* ordered Ga0.75Al0.25As (Amm2): PET-OMat-S (machine-learned potential) (remark: without LO-TO splitting) top zone-centre optical mode 349 cm⁻¹
* SrPbRu2O6 (Pmma), Pmma site ordering, fraction of unlike pairs = 67%: DFT (PBEsol) (remark: doubtful: it includes the strain energy of another functional's geometry) energy difference ΔE with respect to the Imm2 ordered configuration 2.682 meV per atom
* AgTiCo6C2 (P4/mmm): DFT (PBEsol) net magnetic moment μ 0.15 μ_B/atom
* W (Fm-3m): PET-OMat-S (machine-learned potential) cell volume per atom 16.5 Å3/atom; vs experimental value: W (Im-3m): volume = 15.85 Å³/atom (298 K, diffraction)
* rock-salt niobium carbide (Fm-3m), -3% isotropic strain within the (111) plane: MACE-MPA-0 (machine-learned potential) energy difference ΔE with respect to the unstrained lattice 36.50 meV per atom, average of the two in-plane principal stresses (tension taken as positive) -17.47 GPa
* WSTe (P-6m2), under uniaxial strain of +1% in the [1-100] direction: PBE+D3(BJ) ⟨ε⊥⟩ -0.205 %
* Zn2Sb (P4/nmm): DFT-LDA near-Fermi-level density of states (DOS, window half-width ≈ 0.2 eV) 0.366 states/eV per atom
* Cd2Bi (P63/mmc): DFT (PBEsol) (remark: doubtful) near-Fermi-level density of states (DOS, window half-width ≈ 0.2 eV) 0.505 states/eV per atom
* Zr4Nb2CN5 (P-3m1): MACE-MPA-0 (machine-learned potential) cell volume per atom 11.8 Å3/atom
* HfSiC2 (P-4m2): DFT-LDA E_form 0.04 eV/atom
* Ti2N2O (Cmc21): PBE+rVV10L (remark: doubtful) directionally averaged hole effective mass (harmonic mean) 1.847 mₑ
* Zn2GeP2Br2 (C2): PET-OMat-S+D3(BJ) (machine-learned potential) Hill-averaged shear modulus GH 18.03 GPa, E_VRH 44.81 GPa, Hill-averaged Poisson ratio 0.243, polycrystalline longitudinal elastic wave velocity vl 3.529 km s⁻¹, transverse sound velocity vt of the polycrystalline aggregate 2.056 km s⁻¹, Debye temperature from elastic constants 236.6 K
* PbCaHf2O6 (Pmm2), 6 GPa: RPBE calculated band gap 3.53 eV
* SnSi5Ge6 (Pmm2), under uniaxial strain of +0.75% in the [010] direction: DFT-LDA cell volume per atom 21.6 Å3/atom
* H4MgZnO4 (C2/m): r2SCAN+D3(BJ) (remark: without LO-TO splitting) top zone-centre optical mode 3825 cm⁻¹
* ditungsten nitride (P-31m), (0001) plane strained biaxially by +2%, remaining dimensions unchanged: optB88-vdW energy difference ΔE with respect to the unstrained lattice 20.07 meV per atom, average of the two in-plane principal stresses (tension taken as positive) 12.09 GPa
* Cs6V2O7 (P21/c): DFT (r2SCAN) net magnetic moment μ 0.00 μ_B/atom
* La2ZnO4 (Cmce): DFT (PBEsol) (remark: doubtful: it includes the strain energy of another functional's geometry) E_form -2.83 eV/atom
* Pb2ZrTiO6 (P4mm), +2.4% biaxial strain in the (001) plane: hybrid DFT (HSE06) calculated minimum direct band gap 3.184 eV
* anatase TiO2 (I41/amd), -1% uniaxial strain along [110]: Buckingham (force field) cell volume per atom 11.3 Å3/atom; vs experimental value: unstrained TiO2 (I41/amd): volume = 11.35 Å³/atom (298 K, diffraction)
* cubic SrTiO3 (Pm-3m), -4.5% uniaxial strain along [111], other dimensions held: DFT-LDA mean NN distance 2.052 Å, smallest first-neighbour distance of oxygen 1.902 Å, longest O bond length in the first coordination shell 1.902 Å
* Tl-2201 (I4/mmm), +1.5% isotropic strain within the (100) plane: DFT (PBE) net magnetic moment μ 0.01 μ_B/atom
* Al2O3 (R3m), +1.2% uniaxial strain along [0001]: DFT (PBEsol) lattice parameter along the a axis 3.007 Å, unit-cell edge length c 17.50 Å, ρ_calc 3.707 g cm⁻³, mean NN distance 1.871 Å, smallest first-neighbour distance of aluminum 1.736 Å, longest Al bond length in the first coordination shell 1.992 Å; vs experimental value: unstrained Al2O3 (corundum, R-3c): density = 4 g/cm³ (298 K)
* SiO2 (P6422), +4.5% biaxial strain in the (0001) plane, other dimensions held: DFT (PBEsol) energy difference ΔE with respect to the unstrained lattice 46.36 meV per atom, average of the two in-plane principal stresses (tension taken as positive) 11.68 GPa
* Pb2Ge2SSeTe2 (Pm), on the lattice of Sn2Ge2SSeTe2: DFT (PBEsol) calculated band gap 0.22 eV
* Al3Mo2 (Fmmm): TPSS calculated band gap 0.00 eV
* TiSiC2 (P63mc), -1% isotropic strain within the (0001) plane: GW (G0W0@PBEsol) calculated band gap 1.39 eV
* Sr2Sc2FeO6 (P1): PBE+U cell volume per atom 14.4 Å3/atom
* BiSbSeTe2 (R3m), at 6 GPa: PBE+D3 (remark: without LO-TO splitting) top zone-centre optical mode 184 cm⁻¹
* GeSSe (P3m1), -0.8% isotropic strain within the (0001) plane: RPBE+D3 energy difference ΔE with respect to the unstrained lattice 1.524 meV per atom, average of the two in-plane principal stresses (tension taken as positive) -1.275 GPa
* B2 ScCu: PET-OMat-S (machine-learned potential) Hill-averaged shear modulus GH 36.69 GPa, E_VRH 96.34 GPa, elastic stiffness c11 117.9 GPa, elastic stiffness c12 69.85 GPa, elastic stiffness c44 48.74 GPa, Hill-averaged Poisson ratio 0.313
* vacancy-ordered double perovskite rubidium hexachlorostannate (Fm-3m), uniaxial strain ∥ [110]: +3%, transverse dimensions constant: DFT (r2SCAN) (remark: doubtful) directionally averaged hole effective mass (harmonic mean) 1.662 mₑ